DFT results

rock-salt yttrium arsenide
functional: WC
average DOS within approximately ±0.2 eV of the Fermi level: 0.115 states/eV per atom

wurtzite AlAs (space group P63mc)
functional: DFT-PBE
remark: doubtful
electron band mass: 0.32 m0
observed: AlAs (F-43m): electron mass 0.71 m_e (low temperature)

FePdNiPt (space group P4/mmm), biaxial ε∥ = -2.4%, (001) plane
functional: DFT-PBEsol
a-axis length: 3.685 angstrom
cell length c: 7.546 angstrom
density: 13.49 g cm⁻³
mean nearest-neighbor separation: 2.561 angstrom
shortest Ni nearest-neighbour distance: 2.545 angstrom
maximum first-shell Ni–neighbour separation r_max: 2.605 angstrom

Fe3CoB4 (space group Imm2), +1% uniaxial strain along [100]
functional: SCAN
magnetic moment per atom: 0.60 μB per atom

Li2PdAl (space group F-43m)
functional: DFT-PBEsol
E_f: -0.51 eV atom⁻¹

ScBN2 (space group Cmm2)
functional: rev-vdW-DF2
volume per atom: 13.3 Å3/atom

w-aluminum nitride, +2% uniaxial strain parallel to [11-20]
functional: HSE06@PBE
theoretical bandgap energy: 5.23 eV
observed: unstrained AlN (wurtzite, P63mc): band gap 6.2 eV (298 K)

B2AlSb3 (space group Imm2)
functional: MACE-MPA-0 (machine-learned potential)
remark: without LO-TO splitting
highest phonon wavenumber at q = 0 (without LO–TO splitting): 438 cm⁻¹

MgCu2-type BaPd2
functional: DFT-r2SCAN
a-axis length: 8.018 angstrom
density: 9.024 g cm⁻³
mean nearest-neighbor separation: 2.998 angstrom
shortest Ba nearest-neighbour distance: 3.324 angstrom
maximum first-shell Ba–neighbour separation r_max: 3.472 angstrom
observed: a = 7.953 Å (C15 Cu2Mg type)

MnBiS2Cl (space group C2/m)
functional: DFT-PBEsol
remark: doubtful: the gap is so narrow that the bands may be inverted
electron band mass: 0.69 m0

Ag10Cu2Sn3Sb (space group Pm), -1.6% uniaxial strain parallel to [010]
functional: DFT-PBEsol
average DOS within approximately ±0.4 eV of the Fermi level: 0.247 states/eV per atom
energy relative to the unstrained structure: 1.313 meV per atom
longitudinal stress in uniaxial tension (+) or compression (−): -1.505 GPa

ZrW4Ti3Si8 (space group Pm), -1.5% uniaxial strain along [100]
functional: DFT-r2SCAN
remark: doubtful: the run may have ended in a false, metastable or unconverged electronic or spin state
average DOS within approximately ±0.4 eV of the Fermi level: 0.541 states/eV per atom
maximum atom-resolved spin moment: 0.000 μB

ZnCdSeTe (space group Pmm2), +1% uniaxial strain along [010]
functional: Stillinger-Weber (force field)
energy relative to the unstrained structure: 0.542 meV per atom
longitudinal stress in uniaxial tension (+) or compression (−): 0.631 GPa

Cd2Mg6S5Se3 (space group P3m1)
functional: mBJ
hole eff. mass (directional harmonic avg.): 0.613 m0

In2AlAs3 (space group P3m1), constrained to the In2AlSb3 lattice
functional: DFT-HSE06
remark: doubtful: the run may have ended in a false, metastable or unconverged electronic or spin state
theoretical bandgap energy: 0.17 eV

Cd4S2SeTe (space group P3m1)
functional: DFT-PBEsol
remark: doubtful
elastic stiffness constant C44: 12.10 GPa
Poisson's ratio νH in the Hill approximation: 0.397
aggregate compressional wave velocity VP: 3.546 km s⁻¹
S-wave velocity of the polycrystalline material: 1.467 km s⁻¹
Debye temperature ΘD from the average sound velocity: 163.1 K

Cd2Mg3O5 (space group I-4m2)
functional: DFT-PBEsol
density: 4.635 g cm⁻³
mean nearest-neighbor separation: 2.045 angstrom
a-axis length: 3.369 angstrom
mean distance d_avg of the 4 nearest atoms from the Mg site: 1.989 angstrom

BaSrCuO3 (space group Imm2), biaxial ε∥ = -2.25%, (001) plane
functional: DFT-PBEsol
volume per atom: 15.2 Å3/atom

LiLu4AlSe8 (space group F-43m)
functional: PET-MAD-S 1.6 (machine-learned potential)
E_f: -1.83 eV atom⁻¹

WSSe, sheet
functional: DFT-PBE
remark: doubtful
VBM depth below vacuum: 5.04 eV

HfPtSi (space group Pnma), biaxial ε∥ = +1%, (001) plane
functional: DFT-PBEsol
a-axis length: 6.596 angstrom
lattice constant b: 3.905 angstrom
cell length c: 7.448 angstrom
density: 13.91 g cm⁻³
mean nearest-neighbor separation: 2.549 angstrom
shortest Pt nearest-neighbour distance: 2.461 angstrom
observed: HfPtSi (Pnma): a = 6.544, b = 3.88, c = 7.5 Å (X-ray diffraction, on the paper's own axes)

kesterite-type copper zinc tin sulfide, biaxial ε∥ = +1%, (001) plane
functional: DFT-r2SCAN
a-axis length: 5.466 angstrom
cell length c: 10.69 angstrom
density: 4.569 g cm⁻³
mean nearest-neighbor separation: 2.329 angstrom
shortest Sn nearest-neighbour distance: 2.441 angstrom
maximum first-shell Sn–neighbour separation r_max: 2.441 angstrom
observed: unstrained Cu2ZnSnS4 (kesterite, I-4): a = 5.434, c = 10.856 Å (single crystal, single-crystal XRD), density 4.547 g/cm³ (powder, X-ray density, X-ray diffraction)

VSnS4 (space group P3m1), biaxial ε∥ = -1.5%, (0001) plane
functional: PBE+D3(BJ)
magnetic moment per atom: 0.17 μB per atom

In2ScLaO6 (space group P-6m2)
functional: DFT-PBEsol
elastic stiffness constant C13: 76.37 GPa
elastic stiffness constant C33: 186.4 GPa
elastic stiffness constant C44: 31.77 GPa
Poisson's ratio νH in the Hill approximation: 0.418

LaLuAl2O6 (space group I-42m)
functional: mBJ
remark: doubtful
hole eff. mass (directional harmonic avg.): 1.387 m0

PbCdSSe (space group P-6m2)
functional: PBEsol+D3(BJ)
theoretical bandgap energy: 0.00 eV

RuNi6Al (space group P4/mmm), +0.8% uniaxial strain parallel to [110]
functional: DFT-PBE
magnetic moment per atom: 0.46 μB per atom

TiSi4C5 (space group R3m)
functional: DFT-PBE
a-axis length: 3.130 angstrom
cell length c: 38.95 angstrom
density: 3.320 g cm⁻³
mean nearest-neighbor separation: 1.911 angstrom

WGeSi2O8 (space group C2/m), +1% [010] uniaxial strain, lateral dimensions fixed
functional: DFT-PBE
energy relative to the unstrained structure: 1.305 meV per atom
longitudinal stress in uniaxial tension (+) or compression (−): 4.390 GPa

Bi4Te2Se (space group R-3m)
functional: PBE+D3(BJ)
lowest optical phonon frequency at Γ (imaginary shown as negative): 30.42 cm⁻¹

BaMnSb2 (space group I4/mmm), at 4 GPa
functional: HSEsol
magnetic moment per atom: 0.00 μB per atom

alabandite (manganese(II) sulfide), +2.4% biaxial strain in (001), no Poisson relaxation
functional: DFT-PBE
remark: not the ground state
mean nearest-neighbor separation: 2.551 angstrom
shortest Mn nearest-neighbour distance: 2.551 angstrom
maximum first-shell Mn–neighbour separation r_max: 2.613 angstrom